DFT results

We ran LDA on β-silicon nitride [P63/m, No. 176] (at a pressure of 3 GPa) and found that its calculated direct gap E_g,dir is 4.411 eV. As measured, Si3N4 (Fd-3m) at ambient pressure has a band gap of 4.85 eV (powder, soft X-ray emission and absorption).
When the Ni-In compound NiIn6 [P4/mmm, No. 123] is calculated with PBEsol, the enthalpy of formation is -0.01 eV per atom.
We ran HSE06 on the Ru-Ni-Ag compound RuNi2Ag [R-3m, No. 166] (remark: without LO-TO splitting) and found that its highest phonon wavenumber at q = 0 (without LO–TO splitting) is 247 cm⁻¹.
We ran r2SCAN+rVV10 on the Ta-Ti-Ru compound TaTi2Ru [P4/mmm, No. 123] (in the ZrTi2Ru lattice) and found that its DOS within ~0.2 eV of E_F is 0.888 states/eV per atom and its mean Fermi velocity ⟨v_F⟩ is 3.495 10⁵ m/s.
When Sc3PtZn3Si2 [P-62m] is calculated with LDA (VWN), the DOS within ~0.2 eV of E_F is 0.419 states/eV per atom.
When the bismuth tungsten oxide Bi6WO12 [R-3, No. 148] (sheared by +1.5% between the [1-100] and [11-20] axes) is calculated with PBEsol (remark: without LO-TO splitting), the highest phonon wavenumber at q = 0 (without LO–TO splitting) is 784 cm⁻¹.
We ran SCAN+rVV10 on CuS [F-43m] and found that its enthalpy of formation is -0.31 eV per atom. In the lab, CuS (P63/mmc) shows a formation enthalpy of -53.1 kJ/mol, or -0.275 eV/atom (298 K).
We ran r2SCAN on Sr4HfGe3O12 [P-1, No. 2] (remark: without LO-TO splitting) and found that its highest phonon wavenumber at q = 0 (without LO–TO splitting) is 864 cm⁻¹.
We ran r2SCAN+D3(BJ)-ATM on the barium gold oxide BaAu2O4 [I41/a, No. 88] ([001] axis strained by +2.4%, remaining dimensions unchanged) and found that its static dielectric constant is 10.5.
We ran PBEsol on Al2AsSb [P-4m2] (remark: doubtful) and found that its mean clamped-ion dielectric constant is 11.30, its average lattice thermal conductivity at 300 K is 37.52 W/(m·K), its κ_L perpendicular to c at 300 K is 38.82 W/(m·K), its c-axis phonon thermal conductivity κ_ph at T = 300 K is 34.92 W/(m·K), its lattice thermal conductivity (κ_xx + κ_yy + κ_zz)/3 at 300 K with one isotope per element is 38.13 W/(m·K) and its n_∞ (orientational average) is 3.362.
When NbW [Pm-3m] is calculated with PET-OMat-S (machine-learned potential), the V/N is 17.1 Å³ per atom.
When Mg2TiGeO6 [R3, No. 146] is calculated with LDA, the harmonic average of the effective mass of holes over crystal directions is 1.556 mₑ.
We ran SevenNet-0 (machine-learned potential) on Nb2CuC [R-3m] and found that its enthalpy of formation is -0.31 eV per atom.
When the Pd-Mg-Al compound Pd4Mg3Al [I4/mmm, No. 139] is calculated with PBEsol, the room-temperature resistivity is 6.0 micro-ohm cm.
We ran LDA on the Hf-Zr-Ga-Al compound Hf2ZrGa3Al6 [Fmmm, No. 69] (at a pressure of 4 GPa) and found that its DOS within ~0.4 eV of E_F is 0.311 states/eV per atom.
We ran PET-OMat-S (machine-learned potential) on the aluminum copper germanide Al2Cu3Ge [R-3m, No. 166] and found that its bulk elastic modulus is 98 GPa.
We ran PBEsol on ordered Ga0.6Al0.4Sb [I-4m2, No. 119] (remark: doubtful) and found that its average lattice thermal conductivity at 300 K is 28.34 W/(m·K).
We ran LMBJ on w-BN [P63mc] (+1.2% uniaxial strain along [1-100]) and found that its calculated band gap is 6.74 eV. Measurements on unstrained BN (hexagonal, P63/mmc) find a band gap of 5.9 eV.
When ordered ZnS0.25Se0.75 [Cm, No. 8] (under biaxial strain of -1.5% in the (001) plane, other dimensions fixed) is calculated with B1WC, the calculated band gap is 2.48 eV.
We ran r2SCAN on α-hafnium and found that its frequency of the lowest Γ-point optical mode (negative values denote imaginary frequencies) is 87.72 cm⁻¹, its ρ_ab (phonon-limited, 300 K) is 27.74 micro-ohm cm, its e-ph resistivity at 300 K (I ∥ c) is 26.08 micro-ohm cm, its λ is 0.382 and its electron mean free path at 300 K is 5.534 nm. When Hf (P63/mmc) is measured, the resistivity is 32 μΩ cm (hexagonal, single crystal, in the basal plane, 273 K), the resistivity is 32.7 μΩ cm (hexagonal, single crystal, along c, 273 K) and the electron–phonon coupling constant is 0.34 (empirical, from tunnelling, Tc and specific heat).
When Sc6AsPS4 [C2/m, No. 12] is calculated with SOGGA11, the V/N is 18.6 Å³ per atom.
When KNaTe [P-62m] is calculated with SevenNet-l3i5 (machine-learned potential), the bulk elastic modulus is 19 GPa.
We ran PET-OMAD-S (machine-learned potential) on Zn2SnSiAs4 [I-42m] (-0.8% biaxial strain in the (001) plane) and found that its strain-induced change in total energy is 0.800 meV atom⁻¹ and its average in-plane stress (tensile positive) is -0.717 GPa.
When the cesium rubidium gallium fluoride Cs2RbGaF6 [R-3, No. 148] is calculated with SevenNet-0 (machine-learned potential), the C44 is 18.22 GPa, the ν (Hill average) is 0.311, the longitudinal wave speed c_L in a polycrystal is 3.362 km/s, the speed of sound (shear waves, polycrystal) is 1.761 km/s and the Debye temperature from elastic wave velocities is 215.0 K.
When HfPt2O6 [P-31m] is calculated with PET-OMat-S (machine-learned potential), the bulk elastic modulus is 202 GPa.
We ran r2SCAN on the magnesium gallium lead nitride MgGa2PbN4 [I-42m, No. 121] and found that its ρ_calc is 6.753 g/cc, its mean nearest-neighbour (NN) spacing is 2.010 Å, its a-axis lattice constant is 4.683 Å, its unit-cell edge length c is 9.575 Å and its average distance from the Pb site to its 4 nearest neighbors is 2.175 Å.
We ran rSCAN on KNaYScTe4 [P2/m, No. 10] (remark: doubtful: it includes the strain energy of another functional's geometry) and found that its enthalpy of mixing ΔH_mix from the P2/m end members K2YScTe4 and Na2YScTe4 is 20.50 meV atom⁻¹.
We ran MACE-MPA-0 (machine-learned potential) on the strontium copper germanide SrCuGe3 [I4mm, No. 107] and found that its frequency of the lowest Γ-point optical mode (negative values denote imaginary frequencies) is 73.34 cm⁻¹.
When the vanadium bismuth oxide VBiO5 [C2/c, No. 15] is calculated with PET-OMAD-S (machine-learned potential) (remark: without LO-TO splitting), the highest phonon wavenumber at q = 0 (without LO–TO splitting) is 870 cm⁻¹.
When hcp Al [P63/mmc] (+1.6% uniaxial strain along [0001]) is calculated with r2SCAN, the frequency of the lowest Γ-point optical mode (negative values denote imaginary frequencies) is 154.2 cm⁻¹.
When the Ti-Nb compound Ti5Nb [P6/mmm, No. 191] is calculated with RPA@r2SCAN (remark: doubtful: the cell and its end members may not have kept one structure), the ΔH_mix from the P6/mmm end members Ti and Nb is 19.79 meV atom⁻¹.
We ran HSE06 on the strontium tantalum nitride Sr3TaN3 [Cmcm, No. 63] and found that its calculated direct gap E_g,dir is 1.740 eV.